Computed values

ordered In0.75Ga0.25P0.75As0.25 in Pm, monoclinic, under biaxial strain of -0.75% in the (001) plane
functional: r2SCAN50
computed direct band gap: 3.484 eV

ZrWSe4 in P2/m, monoclinic
functional: rVV10
wavenumber of the lowest-lying optical phonon at the Brillouin zone centre (negative if imaginary): 64.04 cm^-1

HfO2 in C2/m, monoclinic, lattice fixed to that of TiO2
functional: r2SCANh
computed direct band gap: 6.220 eV
experiment: unstrained HfO2 (phase not stated): smallest direct gap = 5.9 eV

FeRuSi2 in P4/mmm, tetragonal
functional: DFT-LDA
mixing energy relative to FeSi and RuSi in the Pm-3m structure: 74.01 meV/atom

chalcopyrite AgInS2 in I-42d, tetragonal
functional: r²SCAN
length of lattice vector a: 5.897 angstrom
lattice parameter c: 11.33 angstrom
ρ: 4.836 g/cm³
nearest-neighbor distance averaged over all atoms: 2.501 angstrom
experiment: a = 5.82, c = 11.17 Å (chalcopyrite, 298 K), density = 4.97 g/cm³ (chalcopyrite)

BaY2Si6 in R-3m
functional: GGA-PBEsol
heat of formation: -0.48 eV atom⁻¹

L12 CrPd3 in Pm-3m, -1.5% uniaxial strain along [001]
functional: MS0
density of states within about 0.4 eV of the Fermi energy: 1.033 states/eV per atom
largest single-site spin moment (m_max): 3.345 μ_B
energy difference ΔE with respect to the unstrained lattice: 1.104 meV/atom
stress along the uniaxial loading direction (positive for tension): -1.675 GPa

Ca2Ir2AlSi in P4mm, tetragonal
functional: r²SCAN
ρλ figure of merit for c-axis transport: 24.39 10⁻¹⁶ Ω m²

BaAg2As2 in I4/mmm, tetragonal, lattice fixed to that of BaAg2Si2
functional: WC
density of states within about 0.2 eV of the Fermi energy: 0.339 states/eV per atom

Rb2AuH in R-3m, rhombohedral
functional: MS1
heat of formation: -0.20 eV atom⁻¹

Sc2SSeTe in P21/m, monoclinic
functional: rVV10
remark: without LO-TO splitting
highest Γ-point phonon frequency: 314 cm^-1

Mg2Cd4Se3STe2 in P1, triclinic
functional: PET-OMAD-S (machine-learned potential)
heat of formation: -0.69 eV atom⁻¹

Sr2Ga2O5 in C2/m, monoclinic, lattice fixed to that of Sr2In2O5
functional: GGA-PBEsol
computed direct band gap: 1.302 eV

CdSe in Fm-3m, cubic
functional: SevenNet-0 (machine-learned potential)
average volume per atom: 23.8 Å³ per atom
experiment: CdSe (P63mc): volume = 28.05 Å³/atom (diffraction)

MoNi2Cu in P4/mmm, tetragonal, lattice fixed to that of MoPt2Cu
functional: MS-B86bl
density of states within about 0.2 eV of the Fermi energy: 0.795 states/eV per atom

ZnMoO4 in P21/c, monoclinic
functional: r²SCAN
remark: doubtful: the cell may not be fully relaxed
lattice parameter c: 11.81 angstrom
ρ: 2.387 g/cm³
experiment: ZnMoO4 (P-1): density = 4.34 g/cm³